Computed values

LaZrN<sub>2</sub> [R-3m] / PET-MAD-S 1.6 (machine-learned potential) / mean atomic volume 14.6 A^3/atom
CrMnGe [P6<sub>3</sub>/mmc] / r²SCAN / near-Fermi-level density of states (DOS, window half-width ≈ 0.2 eV) 0.451 states/eV per atom / spin polarization near the Fermi level 37.66 % / maximum local spin moment 3.074 Bohr magnetons
Ti<sub>3</sub>NiS<sub>6</sub> [R-3] / GGA-PBEsol / unit-cell parameter a 5.763 Å / c 16.70 Å / crystal density 4.094 g/cc / average nearest-neighbor distance 2.350 Å; vs experimental value: a = 5.88, c = 16.98 Å (diffraction)
Sr2HgPAs [Cmc21] / LC-ωPBE / calculated lowest direct band-gap energy E<sub>dir</sub> 5.174 eV
ScC<sub>3</sub>O<sub>6</sub>H<sub>3</sub> [R3m] / SCAN (remark: doubtful: it includes the strain energy of another functional's geometry) / E<sub>f</sub> -1.50 eV per atom
InAl<sub>5</sub>As<sub>3</sub>Bi<sub>3</sub> [P3m1], same cell size and shape as InAl<sub>5</sub>As<sub>3</sub>Sb<sub>3</sub> / r²SCAN / VRH shear modulus G 31.92 GPa / polycrystalline Young's modulus (Hill) 82.36 GPa / single-crystal elastic constant C11 113.8 GPa / single-crystal elastic constant C12 43.17 GPa / single-crystal elastic constant C13 37.39 GPa
PtPdHgIn [Pmmm], at p = 4 GPa / r²SCAN / near-Fermi-level density of states (DOS, window half-width ≈ 0.2 eV) 0.405 states/eV per atom / average v<sub>F</sub> 7.276 10⁵ m/s
Lu4CSe3 [Cmmm] / SevenNet-0 (machine-learned potential) / lowest q = 0 optical phonon frequency ν<sub>opt</sub> (minus sign if imaginary) 59.63 cm-1
Cu2ZnSiTe3S [Pc], on the lattice of Cu2CdSiTe3S / HSE / calculated energy band gap 1.15 eV
CCl<sub>3</sub>F<sub>3</sub>Ge [C2/m] / HSE06+D3 / mean distance between the germanium site and the 4 closest atoms 2.083 Å
TiMoN<sub>2</sub> [R-3m] / MACE-MPA-0 (machine-learned potential) / single-crystal elastic constant C44 141.9 GPa / Poisson's ratio ν<sub>H</sub> in the Hill approximation 0.320 / longitudinal wave velocity of the polycrystalline aggregate 7.728 km s⁻¹ / polycrystalline shear wave velocity 3.979 km s⁻¹ / Debye temperature derived from elastic moduli 617.7 K
Heusler TiCu<sub>2</sub>Al / DFT-LDA / near-Fermi-level density of states (DOS, window half-width ≈ 0.2 eV) 0.412 states/eV per atom / average v<sub>F</sub> 5.062 10⁵ m/s
In<sub>5</sub>GaP<sub>3</sub>As<sub>3</sub> [Cm] / HSE / calculated lowest direct band-gap energy E<sub>dir</sub> 0.952 eV
InB<sub>3</sub>P<sub>3</sub>As [Cm] / RPA@r²SCAN / E<sub>f</sub> 0.04 eV per atom
Pb<sub>3</sub>WO<sub>6</sub> [Fm-3m] / mBJ / conduction-band effective mass 0.51 m_e
CaN<sub>6</sub> [Fddd], biaxially strained by -1.2% in the (100) plane / GGA-PBEsol (remark: doubtful) / m<sub>h</sub>* (harmonic average over directions) 5.040 m_e